Computed values

According to LDA, In₂Ga₂P₂AsSb (P4̄) (2 + 2 superlattice) (remark: doubtful: it includes the strain energy of another functional's geometry) has a formation energy of -0.20 eV/atom. At the r2SCAN+D4 level, indium monoselenide (InSe) (Pnnm) shows a formation energy of -0.64 eV/atom. When InSe (R3m) is measured, the formation enthalpy is -118 kJ/mol (at 298 K). At the r²SCAN level, VCrB₂ (C2/m) (2 + 2 superlattice) shows a formation energy of -0.65 eV/atom. At the HSE06 level, delafossite cuprous aluminate (R3̄m) shows a formation energy of -2.19 eV/atom. According to r²SCAN, Ti₂Pt (I4/mmm) has a formation energy of -0.77 eV/atom. According to GGA-PBEsol, Hf₃Al (Pmmn) has a formation energy of -0.22 eV/atom. According to MS-PBEl, CoSnPb (P4/mbm) (1 + 1 superlattice) (remark: doubtful: it includes the strain energy of another functional's geometry) has a formation energy of 0.14 eV/atom. At the r²SCAN level, Cu₄NiAg (Amm2) shows a formation energy of 0.10 eV/atom. At the SCAN level, Ti₂Rh (I4/mmm) (remark: doubtful: it includes the strain energy of another functional's geometry) shows a formation energy of -0.74 eV/atom. At the GGA-PBEsol level, Ca₂AgN (Cmcm) shows a formation energy of -0.67 eV/atom. At the vdW-DF2 level, a sheet of NiTe shows a formation energy of -0.03 eV/atom. At the MS0 level, Ir₃NiAu (P2/m) (1 + 1 superlattice) (remark: doubtful: it includes the strain energy of another functional's geometry) shows a formation energy of 0.16 eV/atom.